Simulation summary

Task: estimate the B3LYP result for 2H-WSe2 (space group P63/mmc).
Answer: calculated bandgap 1.83 eV
When it is measured, the band gap is 1.2 eV (2H, bulk, indirect).

Q: What does PET-OMat-S (machine-learned potential) give for TiSi3O8 (space group R3m) (-3% uniaxial strain along [1-100])?
A: The E_strained − E_unstrained is -9.111 meV atom⁻¹ and the σ (uniaxial, tension positive) is -0.387 GPa.

Q: What does revPBE give for SnIn3 (space group Cmmm, #65) (+1.5% biaxial strain in the (010) plane, other dimensions held)?
A: The electronic DOS in a window of about ±0.2 eV centered on the Fermi energy is 0.482 states/eV per atom and the ⟨v_F⟩ is 9.462 10⁵ m/s.

Task: estimate the DFT (PBE) result for NiPtRu6Si4 (space group Pm, #6).
Answer: density ρ 10.19 g/cm^3, average nearest-neighbor distance 2.441 angstrom, a-axis lattice constant 5.296 angstrom, b-axis length 4.019 angstrom, lattice parameter c 7.445 angstrom and β angle of the conventional unit cell 90.70 degrees

Task: estimate the MACE-MPA-0 (machine-learned potential) result for NiCo2Fe (space group Cmmm, #65).
Answer: cell volume per atom 11.2 Å³ per atom

Task: estimate the r2SCANh result for InGaTe2 (space group P-6m2) (+1.6% biaxial strain in the (0001) plane, other dimensions held).
Answer: calculated bandgap 0.81 eV

Task: estimate the DFT (PBEsol) result for Co4NiSi10 (space group R-3m).
Answer: cell volume per atom 12.6 Å³ per atom

Task: estimate the DFT (PBE) result for YGe2TaO6 (space group Fm-3m, #225) (remark: doubtful: it includes the strain energy of another functional's geometry).
Answer: E_form -1.89 eV/atom

Task: estimate the r2SCAN meta-GGA result for wurtzite gallium phosphide (space group P6_3mc, #186) (+2.4% uniaxial strain along [11-20]).
Answer: cell volume per atom 20.5 Å³ per atom
In experiments on unstrained GaP (F-43m), the volume is 20.24 Å³/atom (diffraction).

Q: What does PET-OMAD-S (machine-learned potential) give for InGa2N3 (space group Cm)?
A: The cell volume per atom is 12.7 Å³ per atom.

Q: What does r2SCAN meta-GGA give for rocksalt yttrium nitride (space group Fm-3m, #225) (-1.6% biaxial strain in the (001) plane)?
A: The density ρ is 5.963 g/cm^3, the average nearest-neighbor distance is 2.409 angstrom, the shortest N–neighbor distance in the first coordination shell is 2.409 angstrom, the first-shell N bond distance (max.) is 2.469 angstrom and the strain perpendicular to the (001) plane is 0.863 %.
Experimentally, unstrained YN (cubic, Fm-3m) has a density of 5.87 g/cm³.

Task: estimate the RPBE result for a sheet of P.
Answer: ionization potential (IP) 5.04 eV

Q: What does PBEsol+D3 give for AlGaCdSe4 (space group I-4, #82)?
A: The E_form is -0.69 eV/atom.

Task: estimate the DFT-LDA result for H2CdO2 (space group P-3m1) (-2.4% biaxial strain in the (0001) plane, other dimensions held).
Answer: lowest q = 0 optical phonon frequency ν_opt (minus sign if imaginary) 199.7 cm^-1

Task: estimate the PET-OMAD-S (machine-learned potential) result for SnSiGe2 (space group R3m) (+3% biaxial strain in the (0001) plane).
Answer: cell volume per atom 25.8 Å³ per atom

Task: estimate the DFT (PBEsol) result for MoNb2TaC3 (space group R3m, #160).
Answer: electronic DOS in a window of about ±0.2 eV centered on the Fermi energy 0.221 states/eV per atom

Q: What does PBE+U give for In2Ni2Ga2O9 (space group Pbam)?
A: The cell volume per atom is 13.9 Å³ per atom.

Task: estimate the GFN1-xTB (tight binding) result for MoWSe4 (space group P-6m2, #187) (+2.25% biaxial strain in the (0001) plane).
Answer: calculated minimum direct energy gap 1.083 eV
As measured, unstrained MoWSe4 (alloy, P63/mmc) has a smallest direct gap of 1.6 eV (80 K, reflectance).

Task: estimate the SevenNet-l3i5 (machine-learned potential) result for SrLi4CS (space group P-6m2, #187).
Answer: cell volume per atom 17.9 Å³ per atom

Task: estimate the DFT (PBE) result for a 2D form of antimony selenide (Sb2Se3).
Answer: conduction band minimum below the vacuum level 4.96 eV

Task: estimate the GLLB-SC result for gallium nitride (GaN) (+3% biaxial strain in the (0001) plane).
Answer: hole conductivity effective mass (directional harmonic mean) 0.600 m_e
In experiments on unstrained GaN (hexagonal, P63mc), the hole mass is 0.6 m_e (298 K).

Q: What does DFT-LDA give for gallium (Ga) (space group Fmmm, #69)?
A: The electronic DOS in a window of about ±0.4 eV centered on the Fermi energy is 0.351 states/eV per atom and the frequency of the highest optical mode at Γ in the computed cell is 183.7 cm^-1.

Q: What does PET-MAD-S 1.6 (machine-learned potential) give for hcp lithium (+2% uniaxial strain along [11-20], other dimensions held)?
A: The lowest q = 0 optical phonon frequency ν_opt (minus sign if imaginary) is 128.7 cm^-1.

Q: What does DFT (PBE) give for Bi2Pt3Se2 (space group I2_13, #199)?
A: The electronic DOS in a window of about ±0.4 eV centered on the Fermi energy is 0.276 states/eV per atom.

Q: What does PBE+D3(BJ) give for In2SeS (space group P2_1/m, #11)?
A: The a-axis lattice constant is 4.410 angstrom, the b-axis length is 4.056 angstrom, the lattice parameter c is 11.00 angstrom, the density ρ is 5.751 g/cm^3, the average nearest-neighbor distance is 2.621 angstrom and the β angle of the conventional unit cell is 91.07 degrees.

Task: estimate the DFT (PBE) result for Hf4S7Se (space group R3m, #160) (remark: doubtful).
Answer: cell volume per atom 23.8 Å³ per atom

Q: What does DFT (PBEsol) give for Sn3HfSe8 (space group I-42m, #121)?
A: The density ρ is 6.473 g/cm^3, the average nearest-neighbor distance is 2.639 angstrom, the a-axis lattice constant is 6.394 angstrom, the lattice parameter c is 14.64 angstrom and the avg. 1NN shell distance (Sn site) is 2.863 angstrom.

Task: estimate the LAK result for europium monoxide (EuO) (space group Fm-3m, #225).
Answer: cell volume per atom 16.8 Å³ per atom
Experiment gives it a volume of 17.01 Å³/atom (diffraction).

Task: estimate the DFT (PBEsol) result for YLuO3 (space group R3c) (+0.75% uniaxial strain along [11-20]).
Answer: a-axis lattice constant 5.681 angstrom, lattice parameter c 14.79 angstrom, density ρ 7.478 g/cm^3, average nearest-neighbor distance 2.185 angstrom, shortest Lu–neighbor distance in the first coordination shell 2.173 angstrom and first-shell Lu bond distance (max.) 2.291 angstrom

Task: estimate the r2SCAN meta-GGA result for MoTi2CN2 (space group P-3m1, #164) (+1.6% uniaxial strain along [1-100]).
Answer: electronic DOS in a window of about ±0.4 eV centered on the Fermi energy 0.393 states/eV per atom, E_strained − E_unstrained 3.188 meV atom⁻¹ and σ (uniaxial, tension positive) 6.684 GPa

Task: estimate the rev-vdW-DF2 result for InBN2 (space group P-6m2, #187) (remark: doubtful).
Answer: lattice parameter c 6.694 angstrom

Task: estimate the DFT-LDA result for Al2NiMn (space group P4/mmm, #123).
Answer: net spin moment 0.48 μ_B/atom
In the lab, Ni0.5Mn0.5Al (alloy, Pm-3m) shows a saturation moment per atom of 0.385 μB (4 K, vibrating sample magnetometry).